Computed values

wolframite InTaO4 (space group P2/c) (-1% biaxial strain in the (001) plane) was studied in r2SCAN, where its V/N equals 12.0 Å^3/atom. Experimentally, unstrained InTaO4 (P2/c) has a volume of 11.98 Å³/atom (diffraction).

Within HSE06, ZnAl₂SnN₄ (space group Pm) is found to have a V/N of 11.9 Å^3/atom.

Within PBEsol, La₆C₂SnSb (space group Fm3̄m) is found to have a V/N of 27.0 Å^3/atom.

Within PBEsol, CaV2O6 (space group P4/mmm) is found to have a V/N of 11.2 Å^3/atom.

trinickel boride (space group I4̄2m) was studied in r2SCAN, where its V/N equals 9.1 Å^3/atom. In experiments on Ni3B (Pnma), the volume is 9.48 Å³/atom (293 K, diffraction).

Pb₄CdTe₅ (space group I4/mmm) ((001) biaxial strain, ε = +1%) was studied in GFN1-xTB (tight binding), where its V/N equals 30.6 Å^3/atom.

NaLi3PtO4 (space group P1) (Cm order with 54% unlike pairs) was studied in PBEsol, where its V/N equals 10.7 Å^3/atom.

Pb₃Hg₂S₄Te (space group R3m) (under 4 GPa) was studied in PET-MAD-S 1.6 (machine-learned potential), where its V/N equals 24.4 Å^3/atom.

zinc oxide ((101̄0) biaxial strain, ε = +1.2%) was studied in PET-OMat-S+D3(BJ) (machine-learned potential), where its V/N equals 12.3 Å^3/atom. Experiment gives unstrained ZnO (P63mc) a volume of 11.90 Å³/atom (293 K, diffraction).

Within r2SCAN, Co₃Ga₂In₂ (space group R3̄m) is found to have a V/N of 14.8 Å^3/atom.

Within MACE-MPA-0 (machine-learned potential), Ca₂LuAu₇P₃ (space group I4̄m2) is found to have a V/N of 20.4 Å^3/atom.

CuCd₂AlTe₄ (space group I4̄2m) was studied in PBE0, where its V/N equals 31.3 Å^3/atom.